Computed values

Compound; Symmetry; System; Functional; Remark; Result; measured
ScCoC2; P4/nmm; -; PBEsol; -; "basal-plane resistivity due to electron-phonon scattering at room temperature 16.44 μΩ·cm; ρ_ph(300 K) along c 8.454 μΩ·cm; λ 0.111; electron MFP at room temperature 25.40 nm"; -
CInTi2; No. 194; -; r2SCAN; -; "basal-plane resistivity due to electron-phonon scattering at room temperature 8.733 μΩ·cm; ρ_ph(300 K) along c 42.92 μΩ·cm; λ 0.134; electron MFP at room temperature 18.10 nm"; resistivity = 20 μΩ cm (polycrystal, 295 K), resistivity = 20 μΩ cm (300 K)
Sc2SeTe; No. 187; -; r2SCAN; -; "basal-plane resistivity due to electron-phonon scattering at room temperature 57.01 μΩ·cm; ρ_ph(300 K) along c 42.54 μΩ·cm; λ 0.308; electron MFP at room temperature 4.861 nm"; -
GeIrTa; No. 187; on the lattice of HfIrGe; r2SCAN; -; "basal-plane resistivity due to electron-phonon scattering at room temperature 43.62 μΩ·cm; ρ_ph(300 K) along c 37.76 μΩ·cm; λ 0.253; electron MFP at room temperature 8.822 nm"; -
C5Mo4W; No. 187; -; r2SCAN; -; "basal-plane resistivity due to electron-phonon scattering at room temperature 8.489 μΩ·cm; ρ_ph(300 K) along c 12.30 μΩ·cm; λ 0.178; electron MFP at room temperature 22.24 nm"; -
Li2Si; No. 166; -; r2SCAN; -; "basal-plane resistivity due to electron-phonon scattering at room temperature 13.43 μΩ·cm; ρ_ph(300 K) along c 49.70 μΩ·cm; λ 0.263; electron MFP at room temperature 13.37 nm"; -
Ti5Zn; No. 187; -; r2SCAN; -; "basal-plane resistivity due to electron-phonon scattering at room temperature 47.04 μΩ·cm; ρ_ph(300 K) along c 182.9 μΩ·cm; λ 0.532; electron MFP at room temperature 2.800 nm"; -
LaNSn; No. 129; -; PBEsol; doubtful; "basal-plane resistivity due to electron-phonon scattering at room temperature 47.91 μΩ·cm; λ 0.987"; -